First-principles data

| formula | space group | method | remark | E_f [eV atom⁻¹] | expt. |
|---|---|---|---|---|---|
| orthorhombic W2N | #59 | LDA | - | -0.44 | W2N (face-centred cubic, Fm-3m): formation enthalpy = -17.2 kcal/mol |
| orthorhombic CaRbCsFI3 | #44 | PET-MAD-S 1.6 (machine-learned potential) | - | -2.36 | - |
| RbN3 | P4/mmm | r2SCAN | doubtful | -0.21 | RbN3 (I4/mcm): formation enthalpy = -3.766 kJ/mol (298.15 K, National Bureau of Standards evaluation of thermochemical measurements) |
| cubic HgBaKAs | #216 | PET-OMAD-S (machine-learned potential) | - | -0.60 | - |
| tetragonal Al4P3As | #115 | revTPSS | - | -0.55 | - |
| monoclinic Sn2PbBeTe4 | #10 | PBEsol | - | -0.12 | - |
| hexagonal AgBaSi | #194 | r2SCAN+SOC | - | -0.34 | - |
| orthorhombic Au2RbPS4 | #23 | r2SCAN-L | - | -0.53 | - |